First-principles data

Compound & Symmetry & Case & Method & Result & measured \\
\hline
L21 ZrNi2Ga & - & - & DFT (r2SCAN) & volume 13.9 Å^3/atom & volume = 14.21 Å³/atom (diffraction) \\
intermetallic SrAu10Zn2 & No. 2 & neutral Zn(i), 26-atom simulation cell & DFT (PBEsol) & electronic density of states near the Fermi level (within about 0.4 eV) 0.295 states/eV per atom & - \\
Cu2CdSiTe4 & No. 31 & - & HSE12s & calculated band gap Eg 1.48 eV & - \\
HfTi3VN5 (hafnium titanium vanadium nitride) & No. 8 & neutral O(i), 30-atom simulation cell & HSEsol & electronic density of states near the Fermi level (within about 0.4 eV) 0.249 states/eV per atom & - \\